TaNbWMo3 [#6] by DFT (PBEsol) (remark: doubtful: it relaxed to a cell whose proportions differ from the given one's by over 8%; without LO-TO splitting) -> top optical phonon 267 cm-1
Ag3AuSe2 [#167] by MACE-MPA-0 (machine-learned potential) -> lowest optical phonon at the zone centre (negative if imaginary) -31.86 cm⁻¹
ZnAlSbTe [#160], uniaxially strained by +2% along [1-100] by DFT (PBEsol) (remark: doubtful) -> mean electronic relative permittivity 10.59, long-wavelength refractive index (mean over directions) 3.254
GaBP2 [#160], (10-10) in-plane biaxial strain of +0.5% by DFT (PBEsol) -> volume 15.7 Å³/atom
WAl2Cu [#123] by EAM (force field) (remark: doubtful: it relaxed to a cell whose proportions differ from the given one's by over 8%) -> volume 16.1 Å³/atom
ilmenite-type zinc metatitanate [#148] by hybrid DFT (HSE06) -> theoretical smallest direct gap 4.885 eV; vs expt.: band gap = 3.06 eV
cubic titanium(IV) sulfide [#227] by hybrid DFT (HSE06) -> volume 19.5 Å³/atom; vs expt.: TiS2 (C2/m): volume = 39.12 Å³/atom (diffraction)
Au5Cu [#189] by r2SCAN+SOC -> volume 16.5 Å³/atom
RuPt [#123], at the lattice parameters of CoPt by MACE-MPA-0 (machine-learned potential) -> lowest optical phonon at the zone centre (negative if imaginary) 194.3 cm⁻¹
Ba2AgO2F [#166] by DFT (r2SCAN) -> lattice constant a 4.185 Å, lattice constant c 26.73 Å, density 5.328 g/cm³, mean distance to the nearest neighbour 2.347 Å
Ga3AlAs3N [#160] by hybrid DFT (HSE06) -> volume 19.8 Å³/atom
tin [#223] by PET-OMat-S (machine-learned potential) -> volume 28.2 Å³/atom; vs expt.: Sn (I41/amd): volume = 27.06 Å³/atom (298 K, diffraction)
SrNi3ZnAl [#10] by DFT-LDA (remark: doubtful: it includes the strain energy of another functional's geometry) -> energy of formation -0.29 eV/atom
ordered Hg0.2Zn0.8S [#82], +1.6% biaxial strain parallel to (001), zero out-of-plane strain by DFT (PBEsol) -> energy relative to the unstrained cell 5.022 meV/atom, mean in-plane stress, positive in tension 2.399 GPa
ZrSiC2 [#186], (0001) in-plane biaxial strain of -1.5% by hybrid DFT (HSE06) -> strain normal to the (0001) plane 0.760 %
Cd2Si2BiAs3 [#5] by DFT (r2SCAN) (remark: without LO-TO splitting) -> top optical phonon 365 cm-1